Formula	Symmetry	System	Theory	Remark	Top optical phonon [cm-1]	experiment
LuFCl2	C2/c	-	GGA-PBEsol	without LO-TO splitting	479	-
ZrAuCd$_{2}$	P4/mmm	-	r²SCAN	without LO-TO splitting	189	-
RbLaO2	R-3m	-	GGA-PBEsol	without LO-TO splitting	412	-
CsRb$_{5}$C$_{2}$O$_{6}$F$_{2}$	Pm	-	r²SCAN	without LO-TO splitting	1405	-
α-BiFeO$_{3}$	-	-	GGA-PBEsol	without LO-TO splitting	563	highest zone-centre phonon 598.84 cm⁻¹ (R3c, E mode, highest Raman-active mode)
V5Si	Cmmm	at 4.5 GPa	PET-OMAD-S (machine-learned potential)	without LO-TO splitting	409	-
WZ AlAs	-	-	GGA-PBEsol	without LO-TO splitting	357	AlAs (zinc blende, F-43m): highest zone-centre phonon 363 cm⁻¹ (Raman)
CaMg$_{2}$Bi$_{2}$	P$\bar{3}$m1	-	GGA-PBEsol	without LO-TO splitting	233	-
La2BiO2	I4/mmm	-0.8% biaxial strain in the (001) plane	r²SCAN	without LO-TO splitting	441	-
Pb5S4Te	R-3m	-1% biaxial strain in the (11-20) plane	HSE	without LO-TO splitting	234	-
CaZnSi$_{2}$N$_{4}$	I$\bar{4}$	-	GGA-PBEsol	without LO-TO splitting	889	-
Cs$_{2}$SeI$_{4}$	I4/mmm	-	HSE	without LO-TO splitting	138	-